DFT results

KCuC₂ [P4₂/mmc, No. 131] | r²SCAN | lattice constant a 4.887 Å | lattice constant c 7.547 Å [measured: a = 4.908 Å (X-ray powder diffraction)]